crystal, symmetry, system, theory, remark, volume [Å3/atom], experiment
ZrTaCu2, "Pmma, no. 51", -, EAM (force field), doubtful: it relaxed to a cell whose proportions differ from the given one's by over 8%, 15.3, -
RbO3Cl, "P2_1/m, no. 11", -, SevenNet-l3i5 (machine-learned potential), -, 20.9, RbO3Cl (R3m): volume = 17.51 Å³/atom (diffraction)
Sc3GaSi, "Pm-3m, no. 221", -, rev-vdW-DF2, -, 24.1, -
Al2NP, "P3m1, no. 156", -, r2SCAN, -, 15.0, -
TiSn2, "I4/mcm, no. 140", -, r2SCAN, -, 22.9, -
Ba2SbPO6, "Fm-3m, no. 225", -, MACE-MPA-0 (machine-learned potential), -, 13.8, -
LaTaCoAu, "Amm2, no. 38", -, PBEsol, -, 20.2, -
WGeSi, "Cm, no. 8", +1% uniaxial strain along [010], MACE-MPA-0 (machine-learned potential), -, 14.5, -